Simulation summary

α-PbSnF4 (P4/nmm)
functional: WC
remark: doubtful: it includes the strain energy of another functional's geometry
E_f: -2.26 eV per atom

Ga3InBi4 (Cm)
functional: MACE-MPA-0 (machine-learned potential)
E_f: 0.02 eV per atom

L12 Pd₃Mn
functional: MACE-MPA-0 (machine-learned potential)
E_f: -0.26 eV per atom

SiSeCl₂ (C2/m, No. 12)
functional: GGA-PBE
remark: doubtful: it includes the strain energy of another functional's geometry
E_f: -0.20 eV per atom

Hf2Pd3AlCl2 (I-4m2)
functional: r2SCAN meta-GGA
remark: doubtful: it includes the strain energy of another functional's geometry
E_f: -0.95 eV per atom

MgZnGeSb2 (P-6m2)
functional: r2SCAN meta-GGA
E_f: 0.00 eV per atom

NbVCSi (R3m)
functional: GGA-PBEsol
E_f: -0.47 eV per atom

BiScYLaO₆ (Pm, No. 6)
functional: MACE-MPA-0 (machine-learned potential)
E_f: -2.94 eV per atom

V₂ScKF₁₀ (Pmma, No. 51)
functional: PBE+U
E_f: -3.50 eV per atom

Cu₆PtCo (P6̄m2, No. 187)
functional: LAK
remark: doubtful: it includes the strain energy of another functional's geometry
E_f: 0.01 eV per atom

ZrHf₅N₆ (P2/m, No. 10)
functional: r2SCAN+rVV10
remark: doubtful: it includes the strain energy of another functional's geometry
E_f: -2.07 eV per atom

rhombohedral perovskite CrLaO₃
functional: r2SCAN meta-GGA
remark: doubtful: it includes the strain energy of another functional's geometry
E_f: -3.23 eV per atom
measured: CrLaO3 (Pnma): formation enthalpy -1536 kJ/mol (298.15 K, from solid-state cell emf measured at 875-1175 K)

Mo2SeTe3 (P3m1)
functional: r2SCAN meta-GGA
remark: doubtful: it includes the strain energy of another functional's geometry
E_f: -0.39 eV per atom

AlAu₇Gd₂P₃ (I4̄m2, No. 119)
functional: PBE+U
E_f: -0.44 eV per atom

BiCu₂Br (P6̄m2, No. 187)
functional: DFT-LDA
E_f: 0.05 eV per atom

La2LuAlO6 (P4/mmm)
functional: GGA-PBE
E_f: -3.09 eV per atom